First-principles data

PBE gives Al substituting for Ge (site 1 of 3) in Ge3Si7 (Cm) (1 in 9) an a-axis length of 13.07 Å, a unit cell dimension b of 3.918 Å, a lattice parameter c of 9.633 Å, an average distance from the impurity site to the 4 nearest atoms of 2.451 Å and a change in average atomic volume of 0.418 %.

PBEsol predicts that InBeN (Cmce, #64) has an a-axis length of 10.69 Å, a unit cell dimension b of 5.871 Å, a lattice parameter c of 5.028 Å, a calculated density of 5.801 g cm⁻³, an average nearest-neighbor distance of 1.879 Å and a shortest interatomic distance d_min of 1.623 Å.

r²SCAN predicts that tin replacing antimony (Sn_Sb) in hexagonal Na₃Sb (1 in 6) has an a-axis length of 5.333 Å, a lattice parameter c of 9.567 Å, an average distance from the impurity site to the 11 nearest atoms of 3.313 Å and a change in average atomic volume of 0.850 %.

PBE gives ScIn₂GaN₄ (Cmmm, #65) an a-axis length of 6.460 Å, a unit cell dimension b of 12.93 Å, a lattice parameter c of 4.600 Å and a calculated density of 6.919 g cm⁻³.

PBE predicts that Mg₄STe₃ (P3m1, #156) has an a-axis length of 4.469 Å and a lattice parameter c of 14.51 Å.

PBEsol predicts that GeSb₂Te₄ (R-3m, #166) has an a-axis length of 4.246 Å, a lattice parameter c of 38.82 Å, a calculated density of 6.793 g cm⁻³, an average nearest-neighbor distance of 2.982 Å and a shortest interatomic distance d_min of 2.933 Å. Experimentally, it has a = 4.25, c = 41 Å (trigonal) and a density of 6.467 g/cm³ (stable, layered, calculated from lattice parameters).

LDA predicts that Zn substituting for Al (site 1 of 2) in YScAl2N4 (P2/m) (1 in 8) has an a-axis length of 5.271 Å, a unit cell dimension b of 3.112 Å, a lattice parameter c of 5.395 Å, an average distance from the impurity site to the 6 nearest atoms of 2.225 Å and a change in average atomic volume of 0.847 %.

PBE predicts that HfZrTi₂O₈ (I-4, #82) has an a-axis length of 4.986 Å, a lattice parameter c of 10.56 Å, a calculated density of 6.243 g cm⁻³, an average nearest-neighbor distance of 1.904 Å and an average distance d_avg from Zr to the 8 nearest atoms of 2.221 Å.

r²SCAN+D3(BJ) gives Sb substituting for S in 2H-MoSSe (P63mc) (1 in 8) an a-axis length of 3.260 Å, a lattice parameter c of 12.65 Å, an average distance from the impurity site to the 3 nearest atoms of 2.714 Å and a change in average atomic volume of 1.640 %.

PBEsol gives a (11-20) film of SrSi2 (about 10 Å thick) an a-axis length of 5.036 Å, a unit cell dimension b of 6.868 Å, an average nearest-neighbor distance of 2.666 Å and a thickness t measured between outermost atomic centres of 8.399 Å.

PBE predicts that InBi (P6₃/mmc, #194) has an a-axis length of 4.333 Å, a lattice parameter c of 7.841 Å, a calculated density of 8.435 g cm⁻³, an average nearest-neighbor distance of 3.178 Å and a shortest interatomic distance d_min of 3.178 Å.

PBEsol gives arsenic replacing germanium (As_Ge) in Si₂GeSn (P-4m2, #115) (1 in 8) an a-axis length of 4.099 Å, a lattice parameter c of 5.762 Å, an average distance from the impurity site to the 4 nearest atoms of 2.476 Å and a change in average atomic volume of 0.503 %.

r²SCAN gives oxygen replacing nitrogen (O_N) (site 1 of 2) in TaNbN (P31m, #157) (1 in 9) an a-axis length of 5.296 Å, a lattice parameter c of 4.973 Å, an average distance from the impurity site to the 6 nearest atoms of 2.198 Å and a change in average atomic volume of 0.170 %.

PBEsol gives carbon replacing nitrogen (C_N) (next to 4 Hf and 2 Ti) in HfTiN₂ (P4/mmm, #123) (under +2% of biaxial strain in the (001) plane, 1 in 16) an a-axis length of 3.158 Å, a lattice parameter c of 4.348 Å, an average distance from the impurity site to the 6 nearest atoms of 2.196 Å and a change in average atomic volume of 0.230 %.

PBE gives CrCTe (Pmn2₁, #31) an a-axis length of 3.392 Å, a unit cell dimension b of 4.740 Å and a lattice parameter c of 5.795 Å.

PBEsol gives an ultrathin sheet of CrOBr an a-axis length of 3.254 Å, a unit cell dimension b of 3.831 Å, an average nearest-neighbor distance of 2.126 Å, a thickness t measured between outermost atomic centres of 5.316 Å and an average distance d_avg from Br to the 2 nearest atoms of 2.450 Å.

PBEsol gives sulfur replacing fluorine (S_F) in CaF₂ (Fm-3m, #225) (1 in 32) an a-axis length of 5.480 Å, an average distance from the impurity site to the 4 nearest atoms of 2.628 Å and a change in average atomic volume of 3.336 %.

PBEsol predicts that beta-Nb₂N has an a-axis length of 5.262 Å and a lattice parameter c of 4.944 Å. Experiment gives it a = 5.267, c = 4.988 Å (β).

PBE gives magnesium replacing copper (Mg_Cu) (site 2 of 2) in Cu₂ZnSnS₄ (I-4, #82) (1 in 8) an a-axis length of 5.526 Å, a lattice parameter c of 11.00 Å, an average distance from the impurity site to the 4 nearest atoms of 2.457 Å and a change in average atomic volume of 2.413 %.

r²SCAN predicts that Ga substituting for Zn in Cd3ZnSe2Te2 (P3m1) (1 in 4) has an a-axis length of 4.431 Å, a lattice parameter c of 14.44 Å, an average distance from the impurity site to the 4 nearest atoms of 2.679 Å and a change in average atomic volume of 1.011 %.

r²SCAN gives indium replacing silicon (In_Si) in Ta₆GeSi (Pm-3, #200) (1 in 4) an a-axis length of 5.156 Å, an average distance from the impurity site to the 12 nearest atoms of 2.979 Å and a change in average atomic volume of 1.679 %.

PBEsol predicts that Mg₂SnS₃ (Immm, #71) has an a-axis length of 3.776 Å, a unit cell dimension b of 5.490 Å, a lattice parameter c of 11.49 Å, a calculated density of 3.675 g cm⁻³, an average nearest-neighbor distance of 2.614 Å and a shortest interatomic distance d_min of 2.564 Å.

PBE predicts that carbon replacing nitrogen (C_N) (next to 3 Hf and 3 Zr) in HfZrTiN₃ (P3m1, #156) (1 in 12) has an a-axis length of 3.178 Å, a lattice parameter c of 7.717 Å, an average distance from the impurity site to the 6 nearest atoms of 2.269 Å and a change in average atomic volume of 0.641 %.

PBEsol gives cubic CoGe an a-axis length of 4.568 Å. As measured, it has a = 4.637 Å (cubic B20 (FeSi type), powder, earlier published value).